Computed values

[PW91] TaVO5 in Pm: volume = 12.8 Å³ per atom [lab value: TaVO5 (Pnma): volume = 16.19 Å³/atom (diffraction)]
[PBEsol] GST124 in #119: volume = 30.7 Å³ per atom
[PBEsol] AgAuCuBi in #156: volume = 19.1 Å³ per atom
[PBEsol] rock-salt tantalum carbide: volume = 11.0 Å³ per atom [lab value: volume = 11.04 Å³/atom (diffraction)]
[SevenNet-0 (machine-learned potential)] Hf4TiCN4 in #160, -3% biaxial strain in the (10-10) plane: volume = 11.1 Å³ per atom
[SevenNet-0 (machine-learned potential)] Si2SnGe in #157, -1% biaxial strain in the (0001) plane: volume = 24.4 Å³ per atom
[PBE] YVCo3Si in #191: volume = 14.1 Å³ per atom
[PBE] Lu2PN in #123: volume = 17.5 Å³ per atom
[LDA] In4TeSe2S in Fmm2, -3% biaxial strain in the (001) plane: volume = 25.1 Å³ per atom
[WC] cubic niobium carbide: volume = 11.1 Å³ per atom [lab value: volume = 11.16 Å³/atom (diffraction)]
[PBEsol] Ge3SiO8 in #148, -2% biaxial strain in the (10-10) plane: volume = 8.1 Å³ per atom
[LDA] CsMn2P2 in #139, +1.6% biaxial strain in the (001) plane: volume = 20.2 Å³ per atom [lab value: unstrained CsMn2P2 (I4/mmm): volume = 23.87 Å³/atom (diffraction)]
[PBE] Ti12BCSi4 in #189, +1.6% biaxial strain in the (0001) plane: volume = 14.7 Å³ per atom
[PBEsol] Hf2ZrNbO8 in #38, +1% biaxial strain in the (010) plane: volume = 10.9 Å³ per atom
[PBEsol] GaAlAsSb in P3m1, at 2 GPa: volume = 25.0 Å³ per atom
[r²SCAN] γ′-Fe3PdN: volume = 11.4 Å³ per atom